{"formula": "molybdenum", "sg": "Im-3m", "case": "under uniaxial strain of -1.5% in the [001] direction", "xc": "LAK", "volume per atom [Å³/atom]": 16.2, "lab value": "unstrained Mo (Im-3m): volume = 15.58 Å³/atom (diffraction)"}
{"formula": "Cu2CdTiS2Se2", "sg": "C2", "xc": "r²SCAN+rVV10+SOC", "volume per atom [Å³/atom]": 21.3}
{"formula": "InGa2TeSe2", "sg": "P3m1", "xc": "MACE-MPA-0+D3(BJ) (machine-learned potential)", "volume per atom [Å³/atom]": 28.0}
{"formula": "Y6Pt3AlGa2", "sg": "C2", "xc": "DFT-HSE06", "volume per atom [Å³/atom]": 23.1}
{"formula": "La2Pd2GaAs", "sg": "P-6m2", "xc": "DFT-PBEsol", "volume per atom [Å³/atom]": 22.1}
{"formula": "W3B2", "sg": "P4/mbm", "xc": "DFT (LDA)", "volume per atom [Å³/atom]": 11.2}
{"formula": "SrAsH", "sg": "P2_1/m", "case": "(010)-plane biaxial strain: -1.6%", "xc": "LAK", "volume per atom [Å³/atom]": 22.6}
{"formula": "Ra3SrTe4", "sg": "Cmmm", "xc": "DFT-PBEsol", "volume per atom [Å³/atom]": 43.2}
{"formula": "ZrVC", "sg": "C2/m", "xc": "DFT-HSE06", "volume per atom [Å³/atom]": 13.7}
{"formula": "CaCu2Ge2", "sg": "I4/mmm", "xc": "SevenNet-l3i5 (machine-learned potential)", "volume per atom [Å³/atom]": 17.7}
{"formula": "CaIrO3-type magnesium metagermanate", "xc": "DFT-HSE06", "volume per atom [Å³/atom]": 9.1, "lab value": "MgGeO3 (C2/c): volume = 10.88 Å³/atom (293 K, diffraction)"}
{"formula": "Mg2Pb3S5", "sg": "R-3m", "case": "under uniaxial strain of +2% in the [1-100] direction", "xc": "r²SCAN+rVV10", "volume per atom [Å³/atom]": 22.8}
{"formula": "ordered Si0.25Ge0.75", "sg": "I-42d", "xc": "DFT (LDA)", "volume per atom [Å³/atom]": 21.2}
{"formula": "InSnCu4", "sg": "F-43m", "xc": "DFT-HSE06", "volume per atom [Å³/atom]": 15.4}
{"formula": "KLiHgF6", "sg": "P312", "xc": "DFT-PBEsol", "volume per atom [Å³/atom]": 16.2}
{"formula": "HfRuIrAl", "sg": "F-43m", "case": "-1% uniaxial strain along [111]", "xc": "DFT-r2SCAN", "volume per atom [Å³/atom]": 15.1}
{"formula": "strontium trisulfide", "sg": "Aea2", "xc": "DFT-PBEsol", "volume per atom [Å³/atom]": 23.9}
{"formula": "ZrZnGa2", "sg": "P4/mmm", "xc": "vdW-DF2", "volume per atom [Å³/atom]": 18.5}
{"formula": "Cd3TiRh4", "sg": "P4/mmm", "xc": "TM", "volume per atom [Å³/atom]": 15.7}
{"formula": "cubic inverse perovskite Ca3GeO", "case": "pressure: 4 GPa", "xc": "BLYP", "volume per atom [Å³/atom]": 20.6, "lab value": "Ca3GeO (Pm-3m) at ambient pressure: volume = 21.14 Å³/atom (diffraction)"}
{"formula": "CaMg5Se6", "sg": "C2/m", "case": "(100)-plane biaxial strain: -0.5%", "xc": "SevenNet-l3i5+D3(BJ) (machine-learned potential)", "volume per atom [Å³/atom]": 20.8}
{"formula": "ZrSn2", "sg": "Fddd", "xc": "DFT-HSE06", "volume per atom [Å³/atom]": 22.5}
{"formula": "ZnRh2In", "sg": "Fm-3m", "xc": "HISS", "volume per atom [Å³/atom]": 14.7}
{"formula": "LiC2HO2", "sg": "P-1", "case": "+1.5% uniaxial strain along [100]", "xc": "DFT-r2SCAN", "volume per atom [Å³/atom]": 9.8, "lab value": "unstrained LiC2HO2 (P-1): volume = 9.79 Å³/atom (120 K, diffraction)"}